Computed values

compound, symmetry, case, functional, result, experiment
copper hafnium phosphide (Cu2HfP2), #164, -, r2SCAN, mean density of states in a window of roughly ±0.2 eV centred on EF 0.105 states/eV per atom, -
fergusonite yttrium niobate(010) surface, -, 5.5 Å film, PBE, calculated min. direct gap 4.036 eV, "bulk YNbO4 (monoclinic fergusonite, C2/c): band gap = 4.56 eV (powder, 300 K, diffuse reflectance)"
Zr2S3Se, -, sheet, r2SCAN, hole conductivity effective mass (directional harmonic mean) 0.237 m_e, -
4H-Ag, P63/mmc, "(0001) surface, 4.8 Å film", PET-OMat-S (machine-learned potential), surface energy σ 0.70 J/m², Ag (Fm-3m): mean surface energy = 1.14 J/m² (crystal-vapor)